Simulation summary

According to r2SCAN, BaGa4Pt (Pmma) has an average Bader volume per Ba atom of 27.4 Å³, an average Bader volume per Pt atom of 23.9 Å³ and an average Bader volume per Ga atom of 19.7 Å³.
At the r2SCAN level, C3Hf8N3Zn2 (P-3m1) shows a lightness (L*) of 76, an a* of 3, a color parameter b* of 7 and a colour coordinate C* (CIELAB) of 7.
At the r2SCAN+U level, FeNa2O6Te (R3) shows a magnetization of 0.38 T.
According to HSE06, C9H20N2O4 (P2_1) has a calculated smallest valence-to-conduction band separation at the same k-point of 6.80 eV and a calculated fundamental gap including spin–orbit effects of 6.75 eV.
At the r2SCAN level, AgHfSi (P-6m2) shows an unscreened plasma energy of the conduction electrons of 2.94 eV, a lowest principal unscreened plasma frequency of 2.59 eV, an energy of the lowest plasmon mode of 15.29 eV, an α_s (opaque sample) of 46 %, a T_vis of a 10 nm film of 22 % and a hyperbolic bandwidth of 0.00 eV.
According to r2SCAN, Al3CuMn2 (P4/mmm) has a hyperbolic bandwidth of 0.00 eV and a mean imaginary part of the interband dielectric function from 800 to 2500 nm of 44.
According to r2SCAN, In2MgPd4Sc (R-3m) has a real part of the dielectric constant at a wavelength of 633 nm of -3.1 and an imaginary relative permittivity (2nk) at 633 nm of 12.
According to r2SCAN+rVV10, Cs2PdI2Br4 (I4/mmm) has a volume of 35.0 Å3/atom. Experiment gives it a volume of 36.38 Å³/atom (diffraction).
At the r2SCAN level, CuY2Zn2 (Immm) shows an E_form of -0.28 eV per atom.
According to r2SCAN, Ag5Eu (P6/mmm) has a shear modulus of elasticity of 25.2 GPa, a Young's modulus E of 67.8 GPa, a negative ratio of transverse to axial strain of 0.35, a mass density of 9.02 g/cm³, an incompressibility K of 73.1 GPa and a universal anisotropy factor A_U of 0.12.
According to r2SCAN, Mo2PtRh5 (Amm2) has a real part of the dielectric constant at a wavelength of 633 nm of 6.7 and an imaginary relative permittivity (2nk) at 633 nm of 54.
At the r2SCAN level, PPd8Si2 (C2/m) shows a K_0 of 179 GPa.